Computed values

Crystal & Space group & System & Theory & Remark & Computed bandgap energy [eV] & experimental value \\
\hline
TiWCo3 & Cc & - & HISS & - & 0.00 & - \\
MgTa$_{5}$O$_{12}$ & C2 & keeping the MgV$_{5}$O$_{12}$ lattice & HSE06 & doubtful: a missing or small moment may come from starting with too little spin, or none & 0.00 & - \\
C$_{8}$H$_{6}$N$_{2}$S$_{6}$ & P2$_{1}$/c & - & HSE12s & - & 1.22 & - \\
Sc3Ni2Ag & P4/mmm & +2.4% biaxial strain in the (100) plane & HSE06 & - & 0.00 & - \\
Co$_{4}$AsP$_{3}$Te$_{4}$ & Cm & - & HSE06 & - & 0.00 & - \\
Rb$_{2}$PbTe$_{2}$ & Ibam & - & HSE06 & - & 1.92 & - \\
TlSbTe$_{2}$ & R-3m & under 1.5 GPa & HSE06 & - & 0.27 & - \\
ordered In$_{2.5}$Ga$_{0.5}$NAs$_{2}$ & Cm & -2% biaxial strain parallel to (010) & WC & - & 0.00 & - \\
ZnGeO3 & R-3 & - & evGW@r2SCAN & - & 4.35 & - \\
CuBi$_{2}$S$_{4}$ & C2/m & - & HSE06 & - & 0.00 & - \\
V5S2Se4Te4 & P3m1 & on the lattice of Sn5S2Se4Te4 & rev-vdW-DF2 & - & 0.00 & - \\
Ba$_{2}$Sc$_{2}$O$_{5}$ & P4/mmm & - & PBEsol & - & 1.58 & - \\
NaBaHgBi & F-43m & (111) plane strained biaxially by +1.5%, remaining dimensions unchanged & PBEsol & - & 0.65 & - \\
SO2 & Aea2 & at 3 GPa & LDA & - & 1.36 & - \\
RbAu$_{2}$PSe$_{4}$ & I222 & (001) plane strained biaxially by +2.25%, remaining dimensions unchanged & r2SCAN+SOC & - & 1.46 & - \\
NbVB$_{2}$ & P-1 & - & rVV10 & - & 0.00 & - \\
Ba3GeO & Pnma & +3.6% shear strain between [001] and [100] & HSE06 & - & 0.64 & unstrained Ba3GeO (orthorhombic inverse perovskite, Pnma): band gap = 0.58 eV (ceramic, 300 K, diffuse reflectance) \\
In$_{2}$AlSb$_{3}$ & Cmcm & - & HSE06 & - & 0.00 & - \\
Ni$_{3}$Pd$_{2}$Al & C2/m & - & LDA & - & 0.00 & - \\
AlB$_{7}$N$_{8}$ & Imm2 & - & vdW-DF-cx & - & 2.10 & - \\
rock-salt NbC & Fm-3m & +0.8% biaxial strain in the (110) plane & PBEsol & - & 0.00 & unstrained NbC (Fm-3m): band gap = 0 eV (a metal, no gap) \\
Mg$_{3}$IrO$_{6}$ & R-3 & -1% biaxial strain parallel to (0001) & LDA & - & 0.00 & - \\
Zr3PtS6Se2 & P3m1 & - & mTASK & - & 0.96 & - \\
C$_{16}$H$_{28}$CuN$_{2}$O$_{2}$ & C2/c & -1.5% biaxial strain parallel to (100) & HSE06+D3 & - & 2.85 & - \\
CeGd2In3 & P4/mmm & - & HISS & - & 0.00 & - \\
AmS$_{2}$ & P2$_{1}$/m & - & HSE06 & not the ground state & 0.00 & - \\
C$_{11}$H$_{20}$N$_{2}$O$_{3}$ & P1 & - & r2SCAN+D3(BJ) & doubtful: the cell isn't fully relaxed & 5.23 & - \\
Ag5FBr4 & I4/mmm & - & WC & doubtful: the gap is so narrow that the bands may be crossed or inverted & 0.10 & - \\
Ca$_{2}$Ag$_{2}$ZnNi$_{7}$ & Pm & - & HSE06 & - & 0.00 & - \\
Ir$_{2}$Pt$_{7}$ & P-31m & - & HISS & - & 0.00 & - \\
FeSbSe & P21/c & - & HSE06 & - & 1.23 & - \\
ordered Na$_{0.5}$Li$_{0.5}$ScS$_{2}$ & P3m1 & under 8 GPa & SCAN & - & 1.64 & - \\